Cs2ThI6 (P-3m1); r²SCAN+rVV10; E_f -1.91 eV/atom
ScInO (R-3m), (11-20) surface, 10.3 Å film; PBEsol; work function 3.11 eV
Mg2Co3CuO8 (R3m, No. 160), Rh dopant on a Co site, 1 out of 6; r²SCAN+rVV10; total spin moment per cell 4 μ_B; maximum site-projected spin moment 0.568 μ_B
V2MnCo9 (P4/mmm), neutral Co-on-Mn antisite, 48-atom cell, from the pure elements; MACE-MPA-0 (machine-learned potential); formation energy E_f 0.14 eV
Fr2MgS2 (Ibam); HSE06; V/N 35.3 Å^3/atom
Co5NiB2 (Pmn21), C substituting for B (site 2 of 2), 1 in 8; r2SCAN (remark: doubtful); substitution energy 1.32 eV
ordered InP0.75Sb0.25, (11-20) slab, roughly 11 Å in thickness, a {110} face of the cubic parent, outermost antimony substituted with bismuth; HSE12s; CBM depth below vacuum 3.89 eV
MoBiF6 (R-3, No. 148); PET-OMat-S (machine-learned potential) (remark: doubtful: it relaxed to a cell whose proportions differ from the given one's by over 8%); single-crystal elastic constant C44 20.68 GPa; VRH Poisson's ratio -0.119; polycrystalline longitudinal sound velocity 2.288 km s⁻¹; transverse sound velocity vt of the polycrystalline aggregate 1.701 km s⁻¹; ΘD (elastic) 202.7 K
Mg2PdSn2 (I41/amd), (101) surface, 9.1 Å film; HSE06 (remark: doubtful: it includes the strain energy of another functional's geometry); surface formation energy 0.65 J/m^2
alpha-Ta2C (P-3m1), S substituting for C, 1 in 9; HSE06; density of states within about 0.4 eV of the Fermi energy 0.269 states/eV per atom
tetragonal CePdAl3, (100) face, 10.6 Å thick; PBEsol; surface formation energy 1.54 J/m^2
stannite-type Cu2HgSnSe4; r2SCAN; V/N 24.7 Å^3/atom [observed: volume = 24.25 Å³/atom (diffraction)]
MgYSc4Se8 (R3m), Cl substituting for Se (next to 1 Mg and 3 Sc), 1 in 16; LDA (remark: doubtful: it includes the strain energy of another functional's geometry); substitution energy -0.10 eV
ordered Sn0.1Ge0.9 (Cm, No. 8), P dopant on a Ge site (site 4 of 5), 1 out of 27; HSE06; substitution energy 0.79 eV
ZnS (P3m1, No. 156), Sc dopant on a Zn site (site 1 of 8), 1 out of 24; vdW-DF2 (remark: doubtful: the moment doesn't fit the electron count, so bands are partly filled on this k-mesh); total spin moment per cell 0.873 μ_B; maximum site-projected spin moment 0.535 μ_B
NiPS (Pca2_1, No. 29), (110) face, 7.7 Å thick; BEEF-vdW (remark: doubtful: it includes the strain energy of another functional's geometry); surface formation energy 0.77 J/m^2